First-principles data

monoclinic Mo3WS4Se4 [#6], +1% equibiaxial strain in (001) by rev-vdW-DF2 → lattice constant a 5.654 Å, lattice constant b 3.266 Å, lattice constant c 12.68 Å, density 6.497 g/cm³, mean distance to the nearest neighbour 2.461 Å, shortest distance from S to its first shell of neighbours 2.418 Å
wurtzite zinc(II) selenide by PBEsol → volume 22 Å³/atom; vs experimental value: volume = 22.39 Å³/atom (diffraction)
tetragonal HZO [#115], +1.5% (001) biaxial strain, out-of-plane dimension fixed by PBEsol → lowest optical phonon at the zone centre (negative if imaginary) 45.11 cm⁻¹, mean electronic relative permittivity 5.372
rhombohedral Cu3Co2 [#166], -3% equibiaxial strain in (0001) by PBEsol → strain normal to the (0001) plane 1.926 %
trigonal ZnCdO2 [#156] by BLYP (remark: without LO-TO splitting) → top optical phonon 490 cm-1
tetragonal In3Hg2RhCe [#115] by PBEsol → volume 23 Å³/atom
YAlO3 [Imma], at 9 GPa by LDA → volume 9 Å³/atom; vs experimental value: YAlO3 (P63/mmc) at ambient pressure: volume = 12.34 Å³/atom (diffraction)
cubic Ni2CoFe [#225] by PBEsol (remark: without LO-TO splitting) → top optical phonon 224 cm-1
AgBr, sheet by PBEsol → mean in-plane Young's modulus of the sheet 9.88 N/m
osbornite (titanium mononitride) by PBEsol → density of states within about 0.4 eV of the Fermi level 0.401 states/eV per atom, shear modulus (Hill average) 202.8 GPa, Young's modulus (Hill average) 496.6 GPa, Poisson's ratio (Hill average) 0.225, longitudinal speed of sound in a polycrystal 10.17 km/s, transverse speed of sound in a polycrystal 6.059 km/s; vs experimental value: shear modulus = 176.2 GPa, Young's modulus = 440 GPa, Poisson's ratio = 0.25, longitudinal speed of sound = 9.4 km/s (Brillouin scattering), transverse speed of sound = 5.72 km/s (Brillouin scattering)
monoclinic V2CoO5 [#9] by PBE+U → net moment 0.6 μB/atom
tetragonal sodium tetrasulfide [#122] by PET-OMAD-S (machine-learned potential) (remark: doubtful: it includes the strain energy of another functional's geometry) → energy of formation -0.6 eV/atom; vs experimental value: formation enthalpy = -206 kJ/mol (298 K)
rhombohedral Zr3Hf4N7 [#166] by MACE-MPA-0 (machine-learned potential) → lowest optical phonon at the zone centre (negative if imaginary) 55.58 cm⁻¹
monoclinic SnNi3Nb3GeSi2 [#6] by PBEsol → calculated band gap 0.0 eV
WMoTe4 [P-3m1], +1% biaxial strain in the (0001) plane by rev-vdW-DF2 → volume 26 Å³/atom
monoclinic VTiTa2Si4 [#10] by PBEsol → mean distance from the Si site to its 6 nearest neighbours 2.514 Å
orthorhombic VHfO4 [#26], under uniaxial strain of +0.5% in the [001] direction by LDA → volume 17 Å³/atom
CsGaOSe [Pmm2], at 4 GPa by PBE → volume 24 Å³/atom
TiGe [Fm-3m] by PBE → volume 18 Å³/atom
monoclinic Mo3WTe8 [#6], under uniaxial strain of +0.5% in the [010] direction by PBE+D3(BJ) → density of states within about 0.4 eV of the Fermi level 0.349 states/eV per atom, energy relative to the unstrained cell 0.156 meV/atom, uniaxial stress, positive in tension 0.524 GPa
GaAlO3 [R-3] by rSCAN (remark: doubtful: it includes the strain energy of another functional's geometry) → energy of formation -2.7 eV/atom
delafossite CuScO2 [#166], at 6 gigapascals by PBEsol (remark: doubtful) → hole mass (harmonic mean over directions) 0.840 m_e
orthorhombic NiCo3Fe4 [#25] by SevenNet-l3i5 (machine-learned potential) → volume 11 Å³/atom
MgZnSSe [P3m1] by CHGNet 0.3.0 (machine-learned potential) → volume 23 Å³/atom
HfO2 [P42/nmc], +0.8% biaxial strain in the (001) plane by PBE → calculated band gap 4.5 eV; vs experimental value: unstrained HfO2 (phase not stated): band gap = 5.68 eV
TiPdSi2 [Pmn21], +3% uniaxial strain along [100], other dimensions held by PBE → density of states within about 0.2 eV of the Fermi level 0.470 states/eV per atom, energy relative to the unstrained cell 8.848 meV/atom, uniaxial stress, positive in tension 6.267 GPa
triclinic TiMgS3 [#1] by AM05 → volume 20 Å³/atom
CoNi2Si6 [P-3m1] by WC (remark: doubtful: it includes the strain energy of another functional's geometry) → energy of formation -0.5 eV/atom
Ni3Sb [R-3m] by LDA → net moment 0.2 μB/atom
SiGe [Ama2], -2% uniaxial strain along [010] by GFN1-xTB (tight binding) → lowest optical phonon at the zone centre (negative if imaginary) 57.32 cm⁻¹
HfTeSe, 2D form by rSCAN → ionization energy 5.1 eV
Zr10Al3As3 [P-62m] by PBEsol → density of states within about 0.4 eV of the Fermi level 0.587 states/eV per atom